KPO3 in R3m; DFT-r2SCAN; hole eff. mass (directional harmonic avg.): 2.956 m₀
Mn2Mo in Fmmm; GAM (remark: doubtful); mean atomic volume: 14.9 Å³/atom
Ba2N in P4/nmm; r²SCAN+SOC; mean atomic volume: 45.3 Å³/atom; vs lab value: Ba2N (R-3m): volume 35.03 Å³/atom (293 K, diffraction)
Y2ScZn in P4mm; DFT-PBEsol; DOS within ~0.2 eV of EF: 1.232 states/eV per atom; Fermi velocity averaged over the Fermi surface: 2.130 10⁵ m/s; modulus of rigidity (Hill average): 29.98 GPa; VRH-averaged elastic modulus E: 75.61 GPa; elastic modulus C11: 89.53 GPa; elastic modulus C12: 30.62 GPa
CuNiCo4 in F-43m; DFT-r2SCAN; calculated bandgap: 0.00 eV
LuSnSbO6 in P312; DFT-PBEsol; modulus of rigidity (Hill average): 77.59 GPa; VRH-averaged elastic modulus E: 199.6 GPa; elastic modulus C11: 297.7 GPa; elastic modulus C12: 137.1 GPa; elastic modulus C13: 105.5 GPa
Cd2HgZnS4 in Amm2; PET-OMAD-S (machine-learned potential); formation enthalpy: -0.55 eV/atom
Y2Pt2Au in Immm; r²SCAN+rVV10 (remark: doubtful: the average over energy may be far from the value at the Fermi level itself, and can even change the other way); DOS within ~0.2 eV of EF: 0.419 states/eV per atom
HfS3 in P21/m, +1.8% shear strain between [100] and [010]; MACE-MPA-0+D3(BJ) (machine-learned potential); strain-induced change in total energy: 0.692 meV/atom; shear stress τ: 0.624 GPa
Ga4PAsSb2 in Pmm2; HISS; mean atomic volume: 24.6 Å³/atom
Sc3As2 in R-3m; DFT-r2SCAN; DOS within ~0.2 eV of EF: 0.798 states/eV per atom
Cs2SI4 in I4/mmm; DFT-PBEsol; elastic modulus C33: 14.74 GPa; elastic modulus C44: 6.00 GPa; Poisson's ratio νH in the Hill approximation: 0.257; aggregate compressional wave velocity VP: 1.877 km/s; polycrystalline shear wave velocity: 1.074 km/s; elastic-constant Debye temperature TD: 97.27 K
Ba4N2HI in R-3m, under uniaxial strain of +2.25% in the [0001] direction, other dimensions fixed; DFT-PBEsol (remark: without LO-TO splitting); highest phonon wavenumber at q = 0 (without LO–TO splitting): 669 cm-1
Rb3K3TeS2Se3 in R3; DFT-HSE06; lattice parameter a: 9.196 angstrom; cell length c: 18.56 angstrom; ρ: 2.941 g cm⁻³; average nearest-neighbor distance: 2.870 angstrom; d_min(Rb–first shell): 3.525 angstrom; longest Rb–X distance (X = first-shell neighbor): 4.473 angstrom
Fe2CoGe in P4/mmm, under biaxial strain of +1% in the (100) plane; PET-OMat-S (machine-learned potential); strain-induced change in total energy: 0.630 meV/atom; direction-averaged in-plane stress σip (positive for tension): 0.571 GPa
WMoPt2 in Pmm2; rSCAN; DOS within ~0.2 eV of EF: 0.651 states/eV per atom; Fermi velocity averaged over the Fermi surface: 4.001 10⁵ m/s
HfZrN2O in I4mm, uniaxial strain ∥ [110]: +0.5%; DFT-r2SCAN; ⟨ε⊥⟩: -0.103 %
Al2PAs in Pmc21; DFT-r2SCAN (remark: without LO-TO splitting); highest phonon wavenumber at q = 0 (without LO–TO splitting): 426 cm-1
Sc4AuZn3 in P4/mmm; PET-MAD-S 1.6 (machine-learned potential); incompressibility: 82 GPa
YScIn2N4 in C2/m, under biaxial strain of +2.4% in the (001) plane; DFT-PBEsol; mean atomic volume: 13.0 Å³/atom
Li3TeH in Pm-3m; PET-MAD-S 1.6 (machine-learned potential); mean atomic volume: 14.9 Å³/atom
Zr2Fe2Al in Immm; DFT-PBEsol; elastic-constant Debye temperature TD: 363.6 K
LuAlBr6 in C2; rVV10; incompressibility: 17 GPa
Pd2AuZn in Cmmm; vdW-DF3-opt1; DOS within ~0.4 eV of EF: 0.284 states/eV per atom
LaAu2B2C in I4/mmm; DFT-HSE06; elastic modulus C33: 269.1 GPa; elastic modulus C44: 59.31 GPa; Poisson's ratio νH in the Hill approximation: 0.322; aggregate compressional wave velocity VP: 4.653 km/s; polycrystalline shear wave velocity: 2.382 km/s; elastic-constant Debye temperature TD: 325.6 K
MgCdMn4Te6 in P3m1; DFT-PBEsol (remark: not the ground state; without LO-TO splitting); highest phonon wavenumber at q = 0 (without LO–TO splitting): 264 cm-1
Sn2GeSi7 in R3m; DFT-HSE06 (remark: doubtful: it includes the strain energy of another functional's geometry); formation enthalpy: 0.13 eV/atom
BaPt2Zn2 in I4/mmm; r²SCAN+SOC; mean atomic volume: 20.8 Å³/atom
LiRh2Sn in Fm-3m; DFT-HSE06; lowest zone-center optical phonon frequency (negative if imaginary): 193.4 cm-1
Ti2RuPdGa2 in P-6m2, under 12 GPa; HSEsol (remark: without LO-TO splitting); highest phonon wavenumber at q = 0 (without LO–TO splitting): 352 cm-1
LiCdP in R-3m; SCAN+rVV10; hole eff. mass (directional harmonic avg.): 0.260 m₀
MgAlIn2 in I-4m2, under biaxial strain of +1.5% in the (001) plane; DFT-r2SCAN; calculated bandgap: 0.00 eV